Crystal; Space group; System; Theory; Bulk modulus B [GPa]; experiment
Mn3Zn; P4/mmm; -; r2SCAN meta-GGA; 86; -
monoclinic NaCu2O2; C2/m; -; r2SCAN+U; 79; -
orthorhombic V2SiO5; Fddd; -; r2SCAN+U; 200; -
tetragonal Sc4ZrV2Fe8; I41/a; -; r2SCAN meta-GGA; 108; -
rock-salt ZrN; Fm-3m; -; r2SCAN meta-GGA; 264; bulk modulus 216 GPa (single crystal, from measured single-crystal elastic constants)
monoclinic V2O5 (divanadium pentoxide); P21/m; spin-paired calculation; r2SCAN+U+rVV10; 58; V2O5 (Pmmn): bulk modulus 50 GPa
rhombohedral BaZr(BO3)2 (barium zirconium borate); R-3c; -; r2SCAN+rVV10; 102; -
HoCrCoSi2; P4/nmm; -; r2SCAN meta-GGA; 130; -
monoclinic Mn3Al4Si2; C2; -; r2SCAN meta-GGA; 91; -
cubic Ti2Co3RhIn2; Pn-3m; -; GGA-PBEsol; 183; -
rhombohedral Zn2AuInO4; R3m; -; r2SCAN meta-GGA; 145; -
tetragonal SrCoN; P42/mmc; -; r2SCAN meta-GGA; 99; -
trigonal Al4Ge3SiSe4; P3m1; -; r2SCAN+rVV10; 38; -
La4Co3GeC3; Pm-3n; -; r2SCAN meta-GGA; 100; -
hexagonal Sc3Zr3CoSb2; P-62m; -; GGA-PBEsol; 97; -
tetragonal ordered Hg0.25Zn0.75Se; I-42m; -; r2SCAN+rVV10; 64; -
tetragonal Fe3RhAl4; I4/mmm; -; r2SCAN meta-GGA; 137; -
Nb3Mn; Pm-3n; -; r2SCAN meta-GGA; 158; -
cubic Ti2Fe2C; Fd-3m; -; r2SCAN meta-GGA; 160; -
cubic LiCoTe; F-43m; -; r2SCAN meta-GGA; 47; -
trigonal TiAlSi2C3N; P3m1; -; r2SCAN meta-GGA; 224; -
tetragonal SiB10P10; I41md; -; GGA-PBEsol; 164; -
orthorhombic BaSrCa2Si2; Pmn21; -; r2SCAN meta-GGA; 35; -
tetragonal ZrCo3Rh4; I4/mmm; -; r2SCAN meta-GGA; 210; -
cubic Ti5Cu8Ga3; Pm-3m; -; r2SCAN meta-GGA; 146; -
tetragonal Be5NiO4; P-4m2; -; r2SCAN meta-GGA; 188; -
CoNi; P-3m1; -; GGA-PBEsol; 238; -
tetragonal Nb2FeB2; P4/mbm; -; r2SCAN meta-GGA; 247; -
triclinic Li2C2O4·8H2O; P-1; -; r2SCAN+rVV10; 26; -
tetragonal MnTh2N4; I4/mmm; -; GGA-PBEsol; 232; -
cubic TiMnRuAl; F-43m; -; r2SCAN+rVV10; 153; -
Na2SrSn; Pmmn; -; r2SCAN meta-GGA; 22; -